DFT results

Experiment gives CdS (F-43m) a volume of 24.81 Å³/atom (diffraction).
Task: estimate the PET-OMAD-S (machine-learned potential) result for zinc-blende CdS (space group F-43m).
Answer: atomic volume 24.7 Å3/atom

Task: estimate the PBE result for CuMn₂Si₂ (space group No. 51).
Answer: atomic volume 12.7 Å3/atom

Q: What does r²SCAN give for Ru₈Nb₄TaTi₃ (space group No. 99) (at 16 gigapascals)?
A: The atomic volume is 14.4 Å3/atom.

Task: estimate the MACE-MPA-0 (machine-learned potential) result for Co₂MnGe (space group No. 225).
Answer: atomic volume 11.8 Å3/atom

In experiments on CdLiPO4 (Pna21), the volume is 11.54 Å³/atom (diffraction).
Q: What does SevenNet-0 (machine-learned potential) give for CdLiPO₄ (space group No. 62)?
A: The atomic volume is 12.1 Å3/atom.

Q: What does PBE give for PbAlAg₆ (space group No. 25)?
A: The atomic volume is 19.0 Å3/atom.

Task: estimate the PBE result for AlTi₂Hf₂N₃ (space group No. 194) (-2% equibiaxial strain in (0001)).
Answer: atomic volume 12.3 Å3/atom

Task: estimate the PBE result for TaNi3Cu3Ga (space group Pmmm) (-1.6% uniaxial strain along [100]).
Answer: atomic volume 12.6 Å3/atom

Q: What does PBEsol give for V₃In₃N₈ (space group No. 174)?
A: The atomic volume is 14.7 Å3/atom.

Q: What does PBEsol give for AlGaIn₂S₆ (space group No. 187)?
A: The atomic volume is 20.6 Å3/atom.

Experiment gives Cu (Fm-3m) a volume of 11.81 Å³/atom (diffraction).
Q: What does r²SCAN give for fcc Cu?
A: The atomic volume is 11.5 Å3/atom.

Q: What does PBEsol give for TiMgN₂ (space group No. 156) (at 12 gigapascals)?
A: The atomic volume is 10.7 Å3/atom.